Task: estimate the MACE-MPA-0 (machine-learned potential) result for Ti (P6/mmm) (-1.6% biaxial strain in the (11-20) plane).
Answer: volume per atom 16.7 Å³/atom
When unstrained Ti (P63/mmc) is measured, the volume is 17.64 Å³/atom (diffraction).

Q: What does revPBE+D3(BJ) give for zinc blende MgTe?
A: The volume per atom is 32.3 Å³/atom.
Experimentally, MgTe (P63mc) has a volume of 33.00 Å³/atom (diffraction).